Simulation summary

| compound | space group | system | functional | remark | result | experiment |
|---|---|---|---|---|---|---|
| hexagonal Al3P2As | P6_3mc, No. 186 | - | GFN1-xTB (tight binding) | without LO-TO splitting | ω_max(Γ) 434 cm-1 | - |
| orthorhombic Cd2HgS2Se | Imm2, No. 44 | - | DFT-r2SCAN | - | crystallographic density Dx 5.892 g/cm^3; mean distance to the closest neighbouring atom 2.569 angstrom; unit-cell parameter a 4.229 angstrom; b lattice parameter 12.68 angstrom; c-axis length 5.975 angstrom; ⟨dNN⟩ (Hg site, 4-fold coordination) 2.617 angstrom | - |
| rhombohedral Al4PAs2Sb | R3m, No. 160 | - | DFT-PBEsol | - | bulk modulus B0 69 GPa | - |
| CuInTe2 | I-42d | - | TASK | - | calculated lowest direct band-gap energy E_dir 0.767 eV | band gap 0.96 eV |
| cubic WCo2 | Fd-3m, No. 227 | - | SevenNet-0 (machine-learned potential) | - | lowest optical phonon frequency at Γ (imaginary shown as negative) -96.44 cm-1 | - |
| MgHg3SeTe3 | R3m | +0.8% biaxial strain in the (0001) plane | DFT-r2SCAN | - | lowest optical phonon frequency at Γ (imaginary shown as negative) 15.99 cm-1 | - |
| orthorhombic MgCdInBi | Pmmm, No. 47 | -0.8% uniaxial strain parallel to [001] | vdW-DF-C09 | - | atomic volume 25.1 Å³/atom | - |
| rhombohedral Al5As3Sb2 | R3m, No. 160 | - | DFT-HSE06 | - | calculated lowest direct band-gap energy E_dir 1.344 eV; directionally averaged hole effective mass (harmonic mean) 0.246 m_e | - |
| monoclinic TiTe2S | P2_1/m, No. 11 | - | r2SCAN+D3(BJ) | - | unit-cell parameter a 5.412 angstrom; b lattice parameter 3.642 angstrom; c-axis length 9.847 angstrom; crystallographic density Dx 5.848 g/cm^3; mean distance to the closest neighbouring atom 2.565 angstrom; conventional unit cell angle β 101.3 ° | - |
| rhombohedral Sn3Si5 | R3m, No. 160 | - | PET-MAD-S 1.6 (machine-learned potential) | - | atomic volume 25.1 Å³/atom | - |
| hexagonal Ta2GeB | P6_3/mmc, No. 194 | - | DFT-PBEsol | - | single-crystal elastic constant C33 334.4 GPa; single-crystal elastic constant C44 187.7 GPa; Voigt-Reuss-Hill Poisson ratio ν_VRH 0.316; polycrystalline longitudinal elastic wave velocity vl 5.027 km/s; transverse wave speed cT in a polycrystalline solid 2.606 km/s; θD from elastic constants 356.5 K | - |
| trigonal InAl2PAs2 | P3m1, No. 156 | -1% uniaxial strain parallel to [0001] | DFT-r2SCAN | - | lowest optical phonon frequency at Γ (imaginary shown as negative) 52.31 cm-1; direction-averaged lattice contribution to the thermal conductivity at 300 K 22.25 W/(m·K); lattice thermal conductivity perpendicular to the c axis at 300 K 26.24 W/(m·K); c-axis lattice thermal conductivity at 300 K 14.28 W/(m·K); κl,avg (300 K, no isotope scattering) 22.28 W/(m·K) | - |
| LaAuGa2 | R-3m | -1.5% biaxial strain in the (0001) plane | DFT-r2SCAN | - | (0001) out-of-plane strain 1.657 % | - |
| orthorhombic Y4Se3S3 | Pmc2_1, No. 26 | - | DFT-PBEsol | without LO-TO splitting | ω_max(Γ) 308 cm-1 | - |
| orthorhombic InGaAl2P4 | Pmm2, No. 25 | - | SCAN | - | calculated lowest direct band-gap energy E_dir 1.939 eV | - |
| rhombohedral NbS2 | R-3m, No. 166 | (0001) plane strained biaxially by -1% | DFT (LDA) | - | density of states N(E) averaged over approximately EF ± 0.2 eV 0.593 states/eV per atom; avg. Fermi velocity vF 4.405 10⁵ m/s | - |